Simulation summary

According to r2SCAN meta-GGA, SmCoGe in Pnma, #62 has a V/N of 18.5 Å3/atom.
At the r²SCAN+rVV10 level, Bi4TeS5 in P21/m, #11 shows a modulus of rigidity of 12 GPa and a modulus of elasticity in tension of 30 GPa.
According to the study of doping limits (r²SCAN+rVV10, against HSE06's band edges), Bi4Te5S in R-3m has an E_pin(p-type) − E_VBM of -0.07 eV and an n-type Fermi-level pinning position below the conduction band edge of -0.27 eV.
At the r²SCAN+rVV10 level, Cd2SiCAs4 in I-4, #82 shows a V/N of 20.9 Å3/atom.
According to r2SCAN meta-GGA, Hf2Nb2Rh in I4/mmm has a smallest principal plasma frequency of 3.06 eV, a plasma frequency maximized over polarization directions of 5.57 eV, an ωp (E ∥ a) of 5.57 eV, a plasma frequency for light polarized along b of 5.57 eV, a c-axis plasma frequency of 3.06 eV and a √⟨v_F²⟩ of 4.26 10⁵ m/s.
At the a hybrid's calculation of manganese's light (HSE06 ΔSCF on r²SCAN+U's structure, scaled to measurement) level, SrMgP2O7 in P21/c shows a Mn²⁺ photoluminescence (PL) energy of 1.839 eV.
According to r²SCAN+rVV10, the Cd4MnTe5 (1 1 0) surface in I-4, #82 has a surface energy σ of 0.44 J m⁻².
At the HSE06 hybrid DFT level, LuSnF7 in P21/c, #14 shows a calculated Eg^dir of 7.46 eV and a calculated SOC-corrected band gap of 7.44 eV.